{"compound": "tetragonal platinum dibismuthide", "space_group": "I4/mmm", "method": "DFT (PBE)", "volume [Å³ per atom]": 25.8, "experiment": "PtBi2 (Pa-3): volume = 25.09 Å³/atom (diffraction)"}
{"compound": "monoclinic ditellurium chloride", "space_group": "Cm", "method": "r2SCAN+rVV10", "volume [Å³ per atom]": 31.4}
{"compound": "orthorhombic GaZnCu3Ca3", "space_group": "Cmc21", "method": "r2SCAN meta-GGA", "volume [Å³ per atom]": 20.6}
{"compound": "orthorhombic SnNi5GeSi3", "space_group": "Cmc21", "method": "r2SCAN meta-GGA", "volume [Å³ per atom]": 13.3}